DFT results

formula, space group, expt., functional, volume [Å³ per atom]
LiCd2Ga, Fm-3m, -, DFT (r2SCAN), 18.6
bismuth trichloride, Cmcm, BiCl3 (Pna21): volume = 27.58 Å³/atom (diffraction), r²SCAN+D4, 25.4